DFT results

compound	space group	system	method	remark	result	expt.
InSb	No. 87	same cell size and shape as InBi	hybrid DFT (HSE06)	doubtful	density of states within about 0.2 eV of the Fermi level 0.490 states/eV per atom	-
ordered Ba<sub>2</sub>CuSb<sub>1.5</sub>P<sub>0.5</sub>	No. 8	-	PET-MAD-S 1.6 (machine-learned potential)	-	volume 33 Å³ per atom	-
hexagonal close-packed Rh	-	at a pressure of 12 GPa	MEAM (force field)	-	volume 13 Å³ per atom	Rh (Fm-3m) at ambient pressure: volume 13.75 Å³/atom (diffraction)
InGa4N5	Imm2	-	DFT (r2SCAN)	-	bulk modulus 181 GPa	-